Computed values

At the GGA-PBE level, a neutral Hf interstitial in eta-Hf$_3$N$_2$ (35-atom cell) shows a maximum displacement of a host atom from its unrelaxed position of 0.317 Å.
At the r²SCAN level, a neutral Si vacancy (next to 3 Ge, 2 Si, 1 Ta and 4 W) in monoclinic Ta$_2$W$_3$Ge$_5$Si$_5$ (#8) (45-atom cell, from the pure elements) shows a defect formation energy of 2.14 eV.
According to PBE+rVV10L, neutral antisite Si on the Ge sublattice (site 1 of 2) in orthorhombic ordered Ge$_{0.3}$Si$_{0.7}$ (#44) (30-atom cell, Si-rich) (remark: doubtful: it includes the strain energy of another functional's geometry) has a defect formation energy of -0.01 eV.
At the HSE level, Sn-site Ga in a sheet of SnAsSe$_3$ (1 in 6) (remark: doubtful: the step to a band edge, which was taken from another method's bands, may not hold here) shows a computed highest occupied to lowest unoccupied eigenvalue gap of 0.000 eV.
At the r²SCAN+D3(BJ) level, a sheet of Sn3SSe5 (Cm) (1 layer) (remark: doubtful) shows an ionization potential (IP) of 6.30 eV.
According to GGA-PBE, monoclinic ScMnAu$_4$(010) surface (#12) (7.2 Å film) has an E$_{vac}$ − E$_F$ of 4.04 eV.
At the HSE03 level, O-site Cl (site 2 of 6) in monoclinic titanium orthosilicate (#3) (1 in 24) shows a computed width of the largest electronic gap close to E$_F$ of 3.759 eV, a computed highest occupied to lowest unoccupied eigenvalue gap of 0.893 eV, a net spin magnetization integrated over the cell of 1 Bohr magnetons and a largest single-site spin moment (m$_{max}$) of 0.295 Bohr magnetons.
According to r²SCAN, a neutral interstitial H atom in monoclinic ordered Hf$_{0.5}$Ti$_{0.5}$O$_2$ (#7) (24-atom cell) has a net spin magnetization integrated over the cell of 1 Bohr magnetons and a largest single-site spin moment (m$_{max}$) of 0.489 Bohr magnetons.
According to r²SCAN, Pt-site Au (site 1 of 2) in monoclinic ZrTiPt$_2$Si$_4$ (#6) (12.5% Au) has a mean density of states in a window of roughly ±0.4 eV centred on E$_F$ of 0.389 states/eV per atom.
According to r²SCAN, cubic tungsten(111) surface (#223) (8.4 Å film) has an E$_{vac}$ − E$_F$ of 4.42 eV. In experiments on W (Im-3m), the work function is 4.47 eV ((111) face).
According to HSE, Al-site Ge in rhombohedral AlGaMgO$_4$ (#160) (1 in 4) has a computed width of the largest electronic gap close to E$_F$ of 2.093 eV and a computed highest occupied to lowest unoccupied eigenvalue gap of 0.000 eV.
According to r²SCAN, a neutral S vacancy in trigonal BaNa$_2$S$_2$ (#164) (30-atom cell) has a computed width of the largest electronic gap close to E$_F$ of 2.220 eV and a computed highest occupied to lowest unoccupied eigenvalue gap of 0.988 eV.